Within PBE+U, SrCuCrF₆ (P3̄1c) is found to have a maximum spin magnetic moment on a single atom of 2.960 μB.
cuprous chromite (C2/m) was studied in DFT-PBE, where its maximum spin magnetic moment on a single atom equals 2.742 μB. In experiments on CuCrO2 (R-3m), the ordered moment is 2.8 μB (single crystal, for Cr, 5 K, neutron diffraction).
An ultrathin sheet of copper(II) chloride (in-plane εxx = εyy = +2%) was studied in DFT-r2SCAN, where its maximum spin magnetic moment on a single atom equals 0.557 μB.
α-iron(III) fluoride was studied in DFT-PBE, where its maximum spin magnetic moment on a single atom equals 4.027 μB. In experiments on it, the ordered moment is 4.45 μB (rhombohedral, for Fe, neutron diffraction).
Ti₃In₂MnO₉ (C2/m) was studied in PBE+U, where its maximum spin magnetic moment on a single atom equals 4.560 μB.
Within PBE+U, KCo₄SbO₇ (Cmc2₁) is found to have a maximum spin magnetic moment on a single atom of 2.650 μB.
RbNa₂FeF₅ (P4/mbm) was studied in DFT-r2SCAN, where its maximum spin magnetic moment on a single atom equals 3.680 μB.
sodium ferrite (C2/m) (ε_biax = +0.5% in the (100) plane) was studied in WC+U, where its maximum spin magnetic moment on a single atom equals 4.166 μB. When unstrained NaFeO2 (β, Pna21) is measured, the ordered moment is 4.2 μB (for Fe, 290 K).
Ni2Ti2N3F3 (R3) was studied in SCAN, where its maximum spin magnetic moment on a single atom equals 1.565 μB.
Within DFT-PBE, DyBi₂O₄Br (P4/mmm) (in the unit cell of DyBi₂O₄Cl) is found to have a maximum spin magnetic moment on a single atom of 4.829 μB.
Cs₂MoNaF₆ (Fm3̄m) (ε_biax = -2.4% in the (111) plane) was studied in optB86b-vdW, where its maximum spin magnetic moment on a single atom equals 2.592 μB.
copper chromium disulfide (R3̄m) (uniaxial strain ε = -3% along [0001]) was studied in DFT-PBE, where its maximum spin magnetic moment on a single atom equals 2.981 μB. Experimentally, unstrained CuCrS2 (R3m) has an ordered moment of 2.37 μB (for Cr, by neutron diffraction).